Simulation summary

DD-r²SCANH with spin-orbit coupling predicts that CsTlCaO3 (Cmcm, #63) has a lowest direct band-to-band transition energy minus band gap in DD-r2SCANH of 0.18 eV.
r2SCAN meta-GGA predicts that BaRh5As3 (Cmcm, #63) has a ρ_ph(300 K) along the best-conducting direction (r2SCAN) of 83.27 micro-ohm cm.
r2SCAN meta-GGA gives L12 LaPd3 a cell volume per atom of 18.6 Å^3/atom. Measurements on LaPd3 (Pm-3m) find a volume of 18.85 Å³/atom (diffraction).
HSE06 hybrid DFT predicts that AlSb (F-43m) (carriers: electrons) has a minimum vertical separation between the two lowest conduction bands near the CBM (HSE06, up to 5 eV) of 0.22 eV.